First-principles data

* LuCuSn (P63mc), +1.6% biaxial strain in the (10-10) plane: r²SCAN lattice constant c 7.239 Å, density 9.443 g/cm³, mean distance to the nearest neighbour 2.720 Å, shortest distance from Sn to its first shell of neighbours 2.664 Å, longest distance from Sn to its first shell of neighbours 3.256 Å, strain normal to the (10-10) plane -1.016 %; vs experimental value: unstrained LuCuSn (P63mc): a = 4.464, c = 7.09 Å (powder and single-crystal XRD)
* SrPbTi2O6 (I4mm), -0.75% uniaxial strain along [100]: GGA-PBE lattice constant c 9.020 Å, density 6.031 g/cm³, mean distance to the nearest neighbour 2.003 Å, shortest distance from O to its first shell of neighbours 1.767 Å, longest distance from O to its first shell of neighbours 1.975 Å, mean transverse strain 1.411 %
* Al2MnNi (P4/mmm), -1.5% biaxial strain in the (100) plane: GGA-PBE lattice constant c 6.322 Å, density 5.622 g/cm³, mean distance to the nearest neighbour 2.510 Å, shortest distance from Mn to its first shell of neighbours 2.579 Å, longest distance from Mn to its first shell of neighbours 2.838 Å, strain normal to the (100) plane 1.296 %
* SmPd2Ga2 (I4/mmm), -0.8% uniaxial strain along [100]: GGA-PBE lattice constant c 10.87 Å, density 8.537 g/cm³, mean distance to the nearest neighbour 2.686 Å, shortest distance from Pd to its first shell of neighbours 2.538 Å, longest distance from Pd to its first shell of neighbours 2.543 Å, mean transverse strain 0.294 %; vs experimental value: unstrained SmPd2Ga2 (I4/mmm): a = 4.217, c = 10.414 Å (298 K, diffraction)
* AlB2N2P (P-6m2): PBE+D3(BJ) (remark: doubtful) lattice constant c 20.04 Å
* MnS (P63/mmc), -0.8% uniaxial strain along [11-20]: GGA-PBE lattice constant c 5.932 Å, density 4.518 g/cm³, mean distance to the nearest neighbour 2.516 Å, shortest distance from S to its first shell of neighbours 2.516 Å, longest distance from S to its first shell of neighbours 2.527 Å; vs experimental value: unstrained MnS (α, cubic, Fm-3m): density = 4 g/cm³ (298 K)
* Ca3BN3 (P4/mmm), +0.75% uniaxial strain along [100]: GGA-PBEsol lattice constant c 8.055 Å, density 2.853 g/cm³, mean distance to the nearest neighbour 1.895 Å, shortest distance from N to its first shell of neighbours 1.353 Å, longest distance from N to its first shell of neighbours 2.501 Å, mean transverse strain -0.164 %; vs experimental value: unstrained Ca3BN3 (P4/mmm): a = 3.549, c = 8.214 Å (diffraction)
* PtPd2NiSi2 (P-4m2), -1.5% biaxial strain in the (100) plane: GGA-PBEsol lattice constant c 5.422 Å, density 10.10 g/cm³, mean distance to the nearest neighbour 2.378 Å, shortest distance from Pd to its first shell of neighbours 2.358 Å, longest distance from Pd to its first shell of neighbours 2.816 Å, strain normal to the (100) plane 1.667 %
* Mg3ZnS2Se2 (I4/mmm), +2.25% uniaxial strain along [100]: GGA-PBE lattice constant c 10.68 Å, density 3.885 g/cm³, mean distance to the nearest neighbour 2.643 Å, shortest distance from Se to its first shell of neighbours 2.649 Å, longest distance from Se to its first shell of neighbours 2.724 Å, mean transverse strain -0.542 %
* wurtzite CdS (P63mc), +2% biaxial strain in the (10-10) plane: GGA-PBEsol lattice constant c 6.855 Å, density 4.753 g/cm³, mean distance to the nearest neighbour 2.533 Å, shortest distance from S to its first shell of neighbours 2.533 Å, longest distance from S to its first shell of neighbours 2.550 Å, strain normal to the (10-10) plane -2.248 %; vs experimental value: unstrained CdS (greenockite, hexagonal, P63mc): density = 4.82 g/cm³; unstrained CdS (wurtzite, P63mc): a = 4.137, c = 6.717 Å
* MgFe2O4 (I41/amd), +2.4% biaxial strain in the (100) plane: GGA-PBEsol lattice constant c 8.814 Å, density 4.377 g/cm³, mean distance to the nearest neighbour 1.991 Å, shortest distance from Fe to its first shell of neighbours 1.989 Å, longest distance from Fe to its first shell of neighbours 2.094 Å, strain normal to the (100) plane -2.134 %; vs experimental value: unstrained MgFe2O4 (cubic, Fd-3m): density = 4.52 g/cm³
* Pb2HfZrO6 (P4mm), +2% biaxial strain in the (100) plane: GGA-PBEsol lattice constant c 17.22 Å, density 8.847 g/cm³, mean distance to the nearest neighbour 2.133 Å, shortest distance from Pb to its first shell of neighbours 2.532 Å, longest distance from Pb to its first shell of neighbours 2.564 Å, strain normal to the (100) plane -1.289 %
* stannite Cu2MnSnS4 (I-42m), -1.5% biaxial strain in the (100) plane: GGA-PBE lattice constant c 10.73 Å, density 4.351 g/cm³, mean distance to the nearest neighbour 2.339 Å, shortest distance from Cu to its first shell of neighbours 2.309 Å, longest distance from Cu to its first shell of neighbours 2.317 Å, strain normal to the (100) plane 1.996 %; vs experimental value: unstrained Cu2MnSnS4 (tetragonal, I-42m): c = 10.818 Å, density = 4.38 g/cm³
* Cs2Sn2Cl3Br3 (P4mm), +1.6% uniaxial strain along [100]: GGA-PBE lattice constant c 11.51 Å, density 3.638 g/cm³, mean distance to the nearest neighbour 3.077 Å, shortest distance from Sn to its first shell of neighbours 2.702 Å, longest distance from Sn to its first shell of neighbours 3.009 Å, mean transverse strain -0.234 %
* Cd4HgSe5 (I-4m2), +1% biaxial strain in the (100) plane: r²SCAN lattice constant c 30.94 Å, density 5.911 g/cm³, mean distance to the nearest neighbour 2.668 Å, shortest distance from Cd to its first shell of neighbours 2.663 Å, longest distance from Cd to its first shell of neighbours 2.672 Å, strain normal to the (100) plane -0.997 %
* CoFe (P-3m1), -1.5% biaxial strain in the (10-10) plane: GGA-PBEsol (remark: doubtful) lattice constant c 7.741 Å, density 9.518 g/cm³, mean distance to the nearest neighbour 2.374 Å, shortest distance from Co to its first shell of neighbours 2.402 Å, longest distance from Co to its first shell of neighbours 2.459 Å, strain normal to the (10-10) plane 0.891 %; vs experimental value: unstrained CoFe (wairauite, Pm-3m): density = 8.2 g/cm³
* ScInO3 (R3c), -0.5% biaxial strain in the (10-10) plane: GGA-PBEsol lattice constant c 14.34 Å, density 5.713 g/cm³, mean distance to the nearest neighbour 2.067 Å, shortest distance from In to its first shell of neighbours 2.119 Å, longest distance from In to its first shell of neighbours 2.273 Å, strain normal to the (10-10) plane 0.473 %
* EuSrTi2O6 (I-42m), -1% biaxial strain in the (100) plane: GGA-PBEsol lattice constant c 7.763 Å, density 6.212 g/cm³, mean distance to the nearest neighbour 2.061 Å, shortest distance from Eu to its first shell of neighbours 2.495 Å, longest distance from Eu to its first shell of neighbours 2.989 Å, strain normal to the (100) plane 0.767 %
* Ba2BiSbO6 (R-3), +1.6% biaxial strain in the (10-10) plane: GGA-PBEsol lattice constant c 14.86 Å, density 7.415 g/cm³, mean distance to the nearest neighbour 2.182 Å, shortest distance from Bi to its first shell of neighbours 2.312 Å, longest distance from Bi to its first shell of neighbours 2.334 Å, strain normal to the (10-10) plane -2.162 %; vs experimental value: unstrained Ba2BiSbO6 (R-3): a = 6.057, c = 14.781 Å (diffraction)
* 3R-MoSSe (R3m), +1% uniaxial strain along [11-20]: PBE+D3(BJ) lattice constant c 18.35 Å, density 6.225 g/cm³, mean distance to the nearest neighbour 2.441 Å, shortest distance from S to its first shell of neighbours 2.401 Å, longest distance from S to its first shell of neighbours 2.408 Å, mean transverse strain -0.226 %
* SnGe4SeTe4 (R3m), -1.2% biaxial strain in the (0001) plane: rVV10 lattice constant c 56.33 Å, density 5.710 g/cm³, mean distance to the nearest neighbour 2.861 Å, shortest distance from Se to its first shell of neighbours 2.855 Å, longest distance from Se to its first shell of neighbours 3.208 Å, strain normal to the (0001) plane 1.421 %
* PbHgSe2 (P-6m2): PBE+D3(BJ) (remark: doubtful) lattice constant c 16.62 Å
* Hg6SeTe5 (P3m1): GGA-PBEsol (remark: doubtful) lattice constant c 22.34 Å
* Li2AlGa2As (P3m1), +1.5% biaxial strain in the (10-10) plane: GGA-PBEsol lattice constant c 6.870 Å, density 3.872 g/cm³, mean distance to the nearest neighbour 2.648 Å, shortest distance from Li to its first shell of neighbours 2.757 Å, longest distance from Li to its first shell of neighbours 3.105 Å, strain normal to the (10-10) plane -1.157 %